Simulation summary

When Ba2MgB2O6 (R-3m) is measured, a = 5.343, c = 16.52 Å (diffraction). According to r²SCAN, rhombohedral Ba₂MgB₂O₆ in No. 166 has a lattice constant a of 5.352 Å and a lattice constant c of 16.57 Å.